First-principles data

[HSE06] Cs₂Ni₂O₃ in C2/m, No. 12: largest atomic magnetic moment = 1.50 Bohr magnetons, volume magnetization μ0M = 0.00 T, energy change from FM to the most stable non-FM ordering = -47 meV per magnetic atom
[r2SCAN+U] Sr₂MnTiO₆ in Fm3̄m, No. 225: formation energy = -3.01 eV atom⁻¹
[G0W0 from r2SCAN] bismuth arsenide in Fm3̄m, No. 225: G0W0 electron lifetime at 2 eV = 14.3 fs, hot-electron inelastic mean free path at 2 eV calculated with G0W0 = 27.0 nm, hot-electron inelastic mean free path at 5 eV calculated with G0W0 = 3.0 nm, quasihole lifetime at 2 eV from one-shot GW = 12.3 fs, G0W0 hole inelastic mean free path at 2 eV = 16.2 nm
[r²SCAN] Ba₂Te in Pnma, No. 62: bulk modulus B = 16 GPa
[r2SCAN+rVV10] GeAs₂Te₄(010) surface in Cm, No. 8: surface energy σ = 0.46 J/m2
[GGA-PBEsol] Ti₂Tc₅Ge₂ in P3m1, No. 156: total magnetic moment per atom = 0.00 Bohr magnetons per atom
[r²SCAN] Ni2GaO4 in Pmma (remark: the magnetic order is undecided): total magnetic moment per atom = 0.05 Bohr magnetons per atom
[HSE06] Li₂ZnNi₂TiO₆ in C2/m, No. 12: theoretical E_gap = 4.15 eV
[r²SCAN] HfNb₃C₃N in P4mm, No. 99: atomic volume = 11.4 A^3/atom
[a thermal average over PBEsol's bands (fitted to HSE06's, with spin-orbit coupling)] 3C-silicon carbide in F4̄3m, No. 216, carriers: holes: hole conductivity effective mass (HSE06 bands) = 0.696 m_e
[r²SCAN] LiNi₃ in Pm3̄m, No. 221: bulk modulus B = 148 GPa
[HSE06] CaMg₄SnBi₂ in P6₃/mmc, No. 194: theoretical smallest valence-to-conduction band separation at the same k-point = 0.65 eV, crystallographic density Dx = 4.83 g/cm3, formation energy with respect to competing phases = 34 meV/atom
[r2SCAN+U] MgVO₂ in Fd3̄m, No. 227: largest atomic magnetic moment = 2.19 Bohr magnetons, volume magnetization μ0M = 0.00 T, energy change from FM to the most stable non-FM ordering = -241 meV per magnetic atom
[HSE06] CuMo₂O₇ in C2, No. 5: theoretical E_gap = 2.64 eV
[strained cells' stresses (r2SCAN)] InGa₅N₆ in Pmc2₁, No. 26, temperature: 300, bands: hse06, carriers: holes, doping: 19: longitudinal elastic constant supplied to AMSET = 320 GPa
[r²SCAN] Mg₄Ti₂O₃N₃ in P3̄m1, No. 164: modulus of rigidity (G) = 159 GPa, elastic modulus (E) = 377 GPa
[G0W0 from r2SCAN] β-gallium(II) sulfide, start: r²SCAN: lowest direct QP gap from one-shot GW starting from r2SCAN = 3.25 eV, energy of the minimum direct gap above Eg in r²SCAN-based G₀W₀ = 0.22 eV; vs measured: smallest direct gap = 3.05 eV
[GGA-PBEsol] Sc₂Pt₆B in Fm3̄m, No. 225: crystallographic density Dx = 15.69 g/cm3, electronic DOS g(EF) = 0.93 per eV per atom
[r²SCAN] monoclinic Y2O3 in C2/m: modulus of rigidity (G) = 69 GPa, elastic modulus (E) = 181 GPa; vs measured: Y2O3 (Ia-3): Young's modulus = 180 GPa (ceramic, 298 K); Y2O3 (cubic, Ia-3): shear modulus = 65.5 GPa (polycrystal, 298 K, resonance)
[HSE06] zinc silicon arsenide in Pna2₁, No. 33: theoretical smallest valence-to-conduction band separation at the same k-point = 1.89 eV; vs measured: ZnSiAs2 (I-42d): smallest direct gap = 2.13 eV (300 K, A transition, electroreflectance)
[r²SCAN] Cs₂Au in Pbcn, No. 60, wavelength: 1550, thickness: 10: polarization contrast in reflectance at 1550 nm = 4 points
[AMSET without the carriers' screening of phonons (r2SCAN's bands fitted to HSE06's, with spin-orbit coupling)] barium diselenide in C2/c, No. 15, temperature: 600, bands: hse06, carriers: electrons, doping: 19: thermoelectric power from AMSET for 10¹⁹ electrons/cm³ at 600 K = -510 μV K⁻¹, AMSET-calculated power factor (PF) at 600 K, maximised over electron concentration = 42.6 μW/(cm K²), AMSET-calculated best-axis power factor (PF) at 600 K, maximized over electron concentration = 102.6 μW/(cm K²), n-type power factor anisotropy at 600 K (AMSET, best-axis peak over worst-axis value at the same doping) = 425.2
[r2SCAN+U, with HSE06's ε∞] AlMo(BO₃)₂ in R3̄, No. 148: highest Γ-point phonon frequency including LO–TO splitting = 1413 cm-1
[PBE0] CsRb2Hf3Ge3TaO16 in Cm: formation energy = -2.63 eV atom⁻¹